Calculated properties

Q: What does PET-OMat-S (machine-learned potential) give for Sr$_2$Ca$_2$Pt$_2$Pd (R3m)?
A: The volume is 26.8 Å^3/atom.

Task: estimate the r2SCAN+SOC result for the (11-20) surface of AlNbCN (P3m1) (6.4 Å film).
Answer: E$_{vac}$ − E$_{VBM}$ 3.98 eV

Q: What does DFT (r2SCAN) give for L12 TiRh$_3$?
A: The density of electronic states g(E) within roughly 0.4 eV on either side of the Fermi level is 0.841 states/eV per atom.

Task: estimate the DFT-PBEsol result for neutral Va$_\text{Sc}$ in ScFe$_4$Si$_2$ (P4$_2$/mnm) (28-atom cell, μ$_i$ = μ$_i$(pure element)).
Answer: formation enthalpy 4.28 eV

Q: What does HISS+SOC give for the (100) surface of Ba4PBiO (I4mm) (10.2 Å film) (remark: doubtful: it includes the strain energy of another functional's geometry)?
A: The surface formation energy is 0.46 J m⁻².

Experiment gives DyPd2In (Fm-3m) a = 6.72 Å.
Q: What does DFT-PBEsol give for DyPd2In (Fm-3m)?
A: The unit cell dimension a is 6.694 angstrom, the ρ is 10.85 g/cm3, the mean distance to the closest neighbouring atom is 2.899 angstrom and the mean In–neighbor distance (8 nearest neighbors) is 2.899 angstrom.

Q: What does HISS give for VNbO$_4$(0 0 1) surface (I4$_1$/a) (10.1 Å thick film) (remark: doubtful: it includes the strain energy of another functional's geometry)?
A: The surface formation energy is 0.29 J m⁻².

Task: estimate the HISS result for TiNi$_4$P$_2$(0 0 1) surface (P4$_2$/mnm) (3.5 Å thick film) (remark: doubtful: it includes the strain energy of another functional's geometry).
Answer: surface formation energy 2.04 J m⁻²

Task: estimate the hybrid DFT (HSE06) result for MoPt7 (I4/mmm).
Answer: density of electronic states g(E) within roughly 0.4 eV on either side of the Fermi level 0.857 states/eV per atom

Task: estimate the B3PW91 result for Co substituting for Al (site 1 of 3) in ScAl2N3 (P-6m2) (1 in 12).
Answer: theoretical widest DOS gap near the Fermi level E$_F$ 2.803 eV, theoretical electronic gap between occupied and empty levels 2.803 eV, total spin moment per cell 2 μB and largest local spin magnetic moment μ$_{spin}$ 1.740 μB

Experiment gives ZnTe (F-43m) a band gap of 2.25 eV (zinc blende).
Q: What does DD-RSH-CAM give for ZnTe (F-43m)?
A: The theoretical widest DOS gap near the Fermi level E$_F$ is 2.556 eV and the theoretical electronic gap between occupied and empty levels is 2.556 eV.

Q: What does GAM give for A15 Cr$_3$Rh?
A: The density of electronic states g(E) within roughly 0.4 eV on either side of the Fermi level is 1.487 states/eV per atom.

Task: estimate the DFT-PBEsol result for the (010) surface of Y5S6 (C2/m) (5.8 Å film).
Answer: surface formation energy 1.56 J m⁻²

Task: estimate the PET-MAD-S 1.6 (machine-learned potential) result for Mg$_\text{Ag}$ in La$_2$RuAgC (P4/mmm) (sublattice concentration 1/6).
Answer: energy of substitution 0.39 eV

Task: estimate the hybrid DFT (HSE06) result for SrWO$_4$(0 1 0) surface (P2/c) (11.6 Å thick film).
Answer: theoretical energy gap 5.42 eV

Q: What does r2SCAN-L give for a neutral Ba-on-Na antisite (8-fold site) in Na16Ba6N (Im-3m) (46-atom cell)?
A: The density of electronic states g(E) within roughly 0.4 eV on either side of the Fermi level is 0.815 states/eV per atom.

Task: estimate the BLYP result for Al$_\text{Co}$ in CdCo$_2$F$_6$ (P-31m) (sublattice concentration 1/6) (remark: doubtful: it includes the strain energy of another functional's geometry).
Answer: energy of substitution -5.19 eV

Q: What does vdW-DF-C09 give for S substituting for P (next to 1 P and 3 Pd) in Pd3AuP8 (R-3) (6.25% S)?
A: The density of electronic states g(E) within roughly 0.4 eV on either side of the Fermi level is 0.380 states/eV per atom.

Q: What does sX-LDA give for the (110) surface of BaPo (Fm-3m) (5.0 Å film)?
A: The theoretical energy gap is 2.25 eV.

Task: estimate the optB88-vdW result for Mg$_\text{Sn}$ (next to 4 Au and 2 Sb) in AuSn$_3$Sb$_2$ (I4/mmm) (sublattice concentration 1/15) (remark: doubtful: it includes the strain energy of another functional's geometry).
Answer: energy of substitution -0.34 eV

Q: What does B3LYP+SOC give for the neutral Kr interstitial in RbLi2SbSe4 (I-42m, tetragonal) (64-atom cell)?
A: The theoretical widest DOS gap near the Fermi level E$_F$ is 2.603 eV and the theoretical electronic gap between occupied and empty levels is 2.603 eV.

Q: What does r2SCAN+rVV10 give for LaVNiP$_2$(1 0 0) surface (I-4m2) (3.8 Å thick film)?
A: The largest local spin magnetic moment μ$_{spin}$ is 1.918 μB.

Q: What does DFT (r2SCAN) give for the (110) surface of RuCoGa2 (Fm-3m) (8.3 Å film)?
A: The mean distance to the closest neighbouring atom is 2.492 angstrom, the separation of the film's two opposite outermost atomic planes is 6.421 angstrom and the closest atom–atom distance is 2.446 angstrom.

Task: estimate the r2SCAN+rVV10 result for MoTaS$_4$ (P-6m2).
Answer: density of electronic states g(E) within roughly 0.4 eV on either side of the Fermi level 0.335 states/eV per atom

Q: What does DFT (r2SCAN) give for MgTiFe$_4$ (F-43m) (remark: doubtful)?
A: The density of electronic states g(E) within roughly 0.4 eV on either side of the Fermi level is 0.793 states/eV per atom, the spin polarisation in the vicinity of the Fermi level is -48.71 % and the largest local spin magnetic moment μ$_{spin}$ is 2.521 μB.

Task: estimate the hybrid DFT (HSE06) result for CdSnAsSb (R3m) (remark: doubtful: it includes the strain energy of another functional's geometry).
Answer: ΔH$_f$ -0.12 eV atom⁻¹

Q: What does MACE-MPA-0 (machine-learned potential) give for Ta$_3$VCo$_2$ (Fmm2)?
A: The bulk modulus is 213 GPa.

Task: estimate the optB86b-vdW result for neutral Va$_\text{P}$ (site 3 of 4) in InAl$_3$P$_4$ (R3m) (simulation box of 32 atoms) (remark: doubtful: the moment doesn't fit the electron count, so bands are partly filled on this k-mesh).
Answer: total spin moment per cell 0.557 μB and largest local spin magnetic moment μ$_{spin}$ 0.029 μB

Q: What does DFT-PBEsol give for TaAsTe(0 0 1) surface (Immm) (6.4 Å thick film)?
A: The theoretical energy gap is 0.00 eV.

Task: estimate the optB88-vdW result for a neutral Hf-on-Ir antisite in HfZrMoIr (F-43m) (32-atom cell, from the pure elements) (remark: doubtful: it includes the strain energy of another functional's geometry).
Answer: formation enthalpy 2.30 eV

Task: estimate the HISS result for neutral Cu$_\text{i}$ in stillwellite-type LaBSiO$_5$ (P3$_1$) (simulation box of 24 atoms) (remark: doubtful: the result may have an error that comes from the set-up or the analysis).
Answer: largest local spin magnetic moment μ$_{spin}$ 0.089 μB

Q: What does hybrid DFT (HSE06) give for a slab cut parallel to the (001) plane of Sc$_3$Se (thickness: approx. 8 Å)?
A: The density of electronic states g(E) within roughly 0.2 eV on either side of the Fermi level is 0.737 states/eV per atom.